Within PBEsol, the (101) surface of Ni2B (I4/mcm) (8.0 Å film) is found to have a density of states within about 0.2 eV of the Fermi energy of 0.614 states/eV per atom.
When undoped GeO2 (rutile, P42/mnm) is measured, the band gap is 4.68 eV (10 K, optical absorption). Within HSE06@PBE, a neutral O vacancy in rutile GeO2 (P42/mnm) (24-atom cell) is found to have a calculated largest eigenvalue gap in the neighborhood of the Fermi level of 2.380 eV and a calculated gap between the highest occupied and lowest unoccupied levels of 2.380 eV.
The (11-20) surface of LiCrSSe (R3m) (3.6 Å film) was studied in PBE, where its highest spin moment of any atom equals 2.731 μB.
B5N2P3(0 1 0) (Imm2, no. 44) (14.8 Å thin film) was studied in PET-OMat-S+D3(BJ) (machine-learned potential), where its surface energy σ equals 2.26 J/m2.
Within PBE, BaSrZrTiO6 (Pmm2, no. 25) is found to have a Sr–neighbour distance averaged over the 12 closest atoms of 2.910 Å.
Zn substituting for Al in B3 AlAs (substitution level 1/16) was studied in PBE (remark: doubtful), where its substitutional energy equals 1.18 eV.
SbNi2AlO6 (R3, no. 146) was studied in LDA, where its highest spin moment of any atom equals 1.410 μB.
Experiment gives TaB2 (P6/mmm) a work function of 4.06 eV (extrapolated to 0 K from linear high-temperature dependence). hexagonal TaB2(11-20) (4.6 Å thin film) was studied in rev-vdW-DF2, where its work function φ equals 5.43 eV.
Within SevenNet-l3i5 (machine-learned potential), Cl substituting for O (site 2 of 2) in SrTiO3 (P4/mbm, no. 127) (substitution level 1/18) is found to have a substitutional energy of 3.31 eV.
Within PBE, the (110) surface of HfZrC2 (P4/mmm) (4.7 Å film) is found to have a surface energy σ of 1.74 J/m2.
Neutral Cu at an interstitial site in SiO2 (P6322, no. 182) (36 atoms per supercell) was studied in r2SCAN, where its net spin magnetic moment per cell equals 1 μB and its highest spin moment of any atom equals 0.411 μB.
Within SCAN, MoReS2Te2 (Imm2, no. 44) is found to have a density of states within about 0.4 eV of the Fermi energy of 0.372 states/eV per atom.
The neutral Ge vacancy in HfGeO4 (I41/a, no. 88) (24 atoms per supercell) was studied in PBEsol, where its calculated largest eigenvalue gap in the neighborhood of the Fermi level equals 3.405 eV and its calculated gap between the highest occupied and lowest unoccupied levels equals 0.247 eV.
Within LDA, Bi3SbS2Te4 (Cm, no. 8) is found to have a lattice parameter a of 19.42 Å, a lattice constant b of 4.195 Å, a lattice parameter c of 7.254 Å, a calculated density of 7.514 g/cm³, an average nearest-neighbour interatomic distance of 2.880 Å and a conventional unit-cell parameter β of 98.20 °.
CaMg3CdO5 (Imm2) was studied in PBEsol, where its heat of formation equals -2.42 eV per atom.
Within PET-OMAD-S (machine-learned potential), ScTiCN(11-20) (R3m, no. 160) (9.4 Å thin film) is found to have a surface energy σ of 2.87 J/m2.
Al substituting for In in In2SbAs (P-4m2, no. 115) (substitution level 1/16) was studied in PET-OMAD-S (machine-learned potential), where its substitutional energy equals -0.21 eV.
Na4Mg4Sb3P (Cm, no. 8) was studied in PBEsol, where its speed of sound (longitudinal, polycrystalline) equals 3.711 km s⁻¹, its aggregate shear-wave velocity V_S equals 2.148 km s⁻¹ and its elastic Debye temperature θ_D equals 229.1 K.
A 2D sheet of In2GaSe3 (Cm, no. 8) (2L) was studied in PET-OMat-S+D3(BJ) (machine-learned potential), where its cleavage energy E_cl equals 0.32 J/m2.
Within PBE, neutral S on the Pt site (next to 2 S and 4 Se) in TiPt3SSe7 (Pm, no. 6) (24 atoms per supercell) (remark: doubtful: the average over energy may be far from the value at the Fermi level itself, and can even change the other way) is found to have a density of states within about 0.4 eV of the Fermi energy of 0.246 states/eV per atom.
Within PBEsol, TaP(1 1 0) (I41md, no. 109) (7.0 Å thin film) is found to have an average nearest-neighbour interatomic distance of 2.443 Å, a z_max − z_min of the slab's atomic positions of 6.124 Å and a shortest interatomic distance of 2.362 Å.
A 2D sheet of Pt2SeSTe2 was studied in PBEsol (remark: doubtful), where its electron affinity (EA) equals 4.95 eV.
A film, in (110) orientation, of FeCo (ca. 8 Å thick, outermost cobalt exchanged for aluminum) was studied in PBE, where its density of states within about 0.2 eV of the Fermi energy equals 0.951 states/eV per atom, its spin polarisation of the electronic states near the Fermi level equals -55.30 % and its highest spin moment of any atom equals 2.513 μB.
Within rSCAN, Cu3TaSe3S (R3m) (remark: doubtful: it includes the strain energy of another functional's geometry) is found to have a heat of formation of -0.64 eV per atom.
Experimentally, HfSiS (P4/nmm) has a = 3.52, c = 8 Å (tetragonal PbFCl type). HfSiS (P4/nmm, no. 129) was studied in PBEsol, where its lattice parameter a equals 3.487 Å, its calculated density equals 8.173 g/cm³, its average nearest-neighbour interatomic distance equals 2.571 Å and its Hf–neighbour distance averaged over the 9 closest atoms equals 2.705 Å.
A sheet of WMoTe2S2 was studied in LDA, where its IP equals 5.21 eV.
Within PBEsol, InAlO3 (R32) is found to have a second-order elastic constant C44 of 82.98 GPa, a frequency of the highest optical mode at Γ in the computed cell of 667.9 cm-1, a ν_VRH of 0.305, a speed of sound (longitudinal, polycrystalline) of 7.346 km s⁻¹, an aggregate shear-wave velocity V_S of 3.891 km s⁻¹ and an elastic Debye temperature θ_D of 589.6 K.
The (11-20) surface of Zn2SSe (P3m1) (9.9 Å film) was studied in revPBE+D3(BJ) (remark: doubtful: it includes the strain energy of another functional's geometry), where its surface energy σ equals 0.62 J/m2.
LiCa3MgB3N6 (R-3m) was studied in PBEsol, where its heat of formation equals -1.11 eV per atom.
Within PBE, a film, in (110) orientation, of ZnTe (ca. 9 Å thick, outermost tellurium exchanged for sulfur) is found to have an electron affinity (EA) of 4.38 eV.
Ta (Im-3m) was studied in PBEsol, where its density of states within about 0.2 eV of the Fermi energy equals 1.354 states/eV per atom and its mean Fermi speed equals 5.889 10⁵ m/s.
Within PBE, Be5ZnO6 (Cm, no. 8) is found to have a calculated band-gap energy of 4.09 eV.